Computed values

Q: What does DFT-PBEsol give for trigonal BaSi2 (P-3m1) (at 4 GPa)?
A: The volume per atom is 23.0 Å³ per atom.
Measurements on BaSi2 (P-3m1) at ambient pressure find a volume of 25.20 Å³/atom (diffraction).

Q: What does hybrid DFT (HSE06) give for GaLaSe$_{2}$ (No. 4)?
A: The volume per atom is 25.0 Å³ per atom.

Q: What does DFT (r2SCAN) give for weberite-type La$_{3}$O$_{7}$Ta (-1% [100] uniaxial strain)?
A: The volume per atom is 15.0 Å³ per atom.

Q: What does MS1 give for Al$_{4}$Cu$_{2}$Rh (No. 139)?
A: The volume per atom is 14.5 Å³ per atom.

Task: estimate the DFT-PBEsol result for MgCdZn3S5 (R3m).
Answer: volume per atom 20.9 Å³ per atom

Q: What does PET-MAD-S 1.6 (machine-learned potential) give for GeSi5 (P3m1) (at 1 GPa)?
A: The volume per atom is 20.3 Å³ per atom.

Task: estimate the DFT-PBEsol result for BrLaO$_{2}$Pb (No. 107) ((001) plane strained biaxially by +2%).
Answer: volume per atom 21.7 Å³ per atom

Task: estimate the DFT-PBEsol result for AgNb$_{2}$ (No. 129).
Answer: volume per atom 17.3 Å³ per atom

Q: What does DFT (r2SCAN) give for Hf$_{2}$InMo (No. 65)?
A: The volume per atom is 20.0 Å³ per atom.

Task: estimate the r²SCAN+SOC result for Cu$_{4}$YZn$_{2}$ (No. 139) ((001) plane strained biaxially by +1.5%).
Answer: volume per atom 14.7 Å³ per atom

Q: What does PET-OMat-S+D3(BJ) (machine-learned potential) give for InGaS3 (Cmc21) (-0.75% biaxial strain in the (010) plane)?
A: The volume per atom is 22.0 Å³ per atom.

Q: What does r²SCAN+D3(BJ) give for At$_{4}$Cd$_{4}$Cl$_{3}$F (No. 121)?
A: The volume per atom is 28.8 Å³ per atom.

Task: estimate the DFT-PBEsol result for BiCa$_{2}$O$_{6}$Sb (No. 148) (under 2 GPa).
Answer: volume per atom 13.8 Å³ per atom

Q: What does DFT (r2SCAN) give for IrRh (No. 166)?
A: The volume per atom is 14.0 Å³ per atom.

Q: What does DFT (r2SCAN) give for Mo$_{8}$Ta (No. 139) (under 3 GPa)?
A: The volume per atom is 15.7 Å³ per atom.

Task: estimate the DFT (r2SCAN) result for IO$_{6}$ScSn (No. 149) ((0001) plane strained biaxially by +2.4%).
Answer: volume per atom 14.5 Å³ per atom